Calculated properties

PET-MAD-S 1.6 (machine-learned potential) gives cubic PbCdTe2 (space group #227) an energy of formation of -0.47 eV per atom.

DFT (PBEsol) predicts that an isolated sheet of NbReS4 (+2.4% biaxial strain in its plane) has an electron affinity of 4.74 eV.

SevenNet-0 (machine-learned potential) gives monoclinic ScGaO3 (space group #12) a volume of 12.2 Å³ per atom.

DFT (r2SCAN) gives YPtSn (space group F-43m) an energy of formation of -1.14 eV per atom.

SCAN predicts that rhombohedral Zn2InAl3O8 (space group #166) has a hole mass (harmonic mean over directions) of 1.759 m_e.

PET-OMat-S (machine-learned potential) predicts that monoclinic HfNb3O8 (space group #12) (remark: without LO-TO splitting) has a top optical phonon of 666 cm⁻¹.

DFT (PBEsol) predicts that rhombohedral cesium germanium iodide (remark: doubtful) has a Poisson's ratio (Hill average) of 0.248, a transverse speed of sound in a polycrystal of 1.459 km/s and an elastic Debye temperature of 141.0 K.

SevenNet-l3i5 (machine-learned potential) gives Sc3GaN4 (space group P4/mmm) (+1.2% shear strain between [100] and [001]) an energy relative to the unstrained cell of 0.672 meV/atom and a shear stress of 1.601 GPa.

DFT (PBEsol) gives orthorhombic CoCuSn8 (space group #21) a volume of 22.5 Å³ per atom.

AM05 predicts that AuInSn2 (space group P-3m1) has a calculated band gap of 0.00 eV.

hybrid DFT (HSE06) predicts that alpha-quartz silica (-1% biaxial strain in the (0001) plane) has a calculated band gap of 7.73 eV. Measurements on unstrained SiO2 (quartz, P3121) find a band gap of 9.0 eV (approximate).

DFT (PBEsol) gives orthorhombic LaNiIn2 (space group #65) a volume of 23.1 Å³ per atom.

DFT (PBEsol) predicts that Hf3Ni2Si3 (space group Cmcm) (-1% biaxial strain in the (001) plane) has a volume of 14.7 Å³ per atom. Experiment gives unstrained Hf3Ni2Si3 (Cmcm) a volume of 15.35 Å³/atom (diffraction).

PBE+U gives rhombohedral manganese(II) oxide (space group #166) (-3% biaxial strain in the (0001) plane) (remark: doubtful: differences from other cells or methods may come from unequal k-meshes, smearings or other settings) a largest spin moment on one atom of 4.201 μB. In experiments on unstrained MnO (AF rB1 (rhombohedrally distorted B1), R-3m), the ordered moment is 4.45 μB (for Mn).

LAK gives cubic CuLi2Sn (space group #225) a density of states within about 0.2 eV of the Fermi level of 0.274 states/eV per atom and a mean Fermi velocity of 10.94 10⁵ m/s.

DFT-LDA predicts that rutile TiO2 (space group P42/mnm) has a calculated band gap of 1.80 eV. Experimentally, TiO2 (P42/mnm) has a band gap of 3.03 eV (rutile, direct forbidden).

LDA+U gives an isolated sheet of SbNbC2 (remark: doubtful) an electron affinity of 5.39 eV.

DFT (PBE) predicts that Fe3Co2Ni (space group Cmmm) has a density of 8.279 g/cm³, a mean distance to the nearest neighbour of 2.457 Å, a lattice constant a of 3.916 Å, a lattice constant b of 11.75 Å, a lattice constant c of 3.000 Å and a mean distance from the Ni site to its 14 nearest neighbours of 2.628 Å.

DFT (PBE) gives trigonal NaAgCl2 (space group #164) (-2.25% biaxial strain in the (0001) plane) (remark: doubtful) a hole mass (harmonic mean over directions) of 1.377 m_e.

DFT (PBE) predicts that LiAgGa2Si2 (space group P-3m1) (at 3 GPa) has a density of 5.114 g/cm³ and a change in volume of -6.049 %.

DFT (PBE) gives an isolated sheet of Bi4S3Te3 (+1% uniaxial strain in its plane, at right angles to a shortest lattice vector) a mean electron mass of 0.12 electron masses.

MACE-MPA-0 (machine-learned potential) gives tetragonal MnFeNi2 (space group #123) (remark: not the ground state) a shear modulus (Hill average) of 98.45 GPa, a Young's modulus (Hill average) of 246.4 GPa, an elastic constant C11 of 215.4 GPa, an elastic constant C12 of 106.5 GPa, an elastic constant C13 of 136.4 GPa and an elastic constant C33 of 359.1 GPa.

MACE-MPA-0 (machine-learned potential) predicts that cubic KCu3VS4 (space group #215) has a lowest optical phonon at the zone centre (negative if imaginary) of 58.38 cm⁻¹.

DFT (PBEsol) gives orthorhombic MnCo2NiAl4 (space group #65) (Cmmm order with 71% unlike pairs) a density of states within about 0.4 eV of the Fermi level of 0.563 states/eV per atom, a spin polarisation near the Fermi level of -21.17 %, a largest spin moment on one atom of 1.303 μB and an energy relative to the Pmmm order of 11.14 meV/atom.